Calculated properties

Formula & Space group & System & Functional & Remark & Ionisation energy [eV] & observed \\
\hline
Al2GaAs2Sb & P3m1, #156 & (11-20) facet, 8.3 Å film & PBEsol & - & 5.03 & - \\
In5P2As3 & R3m, #160 & (11-20) facet, 4.2 Å film & PBEsol & - & 5.21 & - \\
SnCs2I6 double perovskite & - & (111) facet, 7.0 Å film & AM05 & - & 5.48 & SnCs2I6 (Fm-3m): ionisation energy 5.94 eV (powder, 300 K, UPS) \\
ZrHf2Se6 & - & sheet & WC & - & 5.69 & - \\
Li3Cl2I & I4/mmm, #139 & (110) facet, 8.2 Å film & r²SCAN & - & 6.77 & - \\
Zn2HgCd2S5 & R3m, #160 & (11-20) facet, 8.0 Å film & r²SCAN+rVV10 & - & 6.25 & - \\
ferroelectric orthorhombic ZrO2 & - & (100) facet, 8.0 Å film & PBE & doubtful: the cells may differ in a second way, such as a distortion that only some of them made, so their differences needn't come from the stated change & 7.13 & - \\
SiSn & Cm, #8 & (010) facet, 4.2 Å film, hydrogen-capped & r²SCAN & - & 5.09 & - \\
stishovite (SiO2) & P42/mnm, #136 & (110) facet, 11.9 Å film & LDA & - & 8.27 & SiO2 (amorphous): ionisation energy 9.4 eV \\
BiSbTe3 & R3m, #160 & sheet, 2 layers & PBE+D3(BJ) & doubtful & 4.83 & - \\
GaSb & - & (110) film, about 9 Å thick & PBEsol & - & 4.53 & - \\
BiSbSTe2 & R3m & sheet, 2 layers & PBEsol+D3(BJ) & doubtful & 4.26 & - \\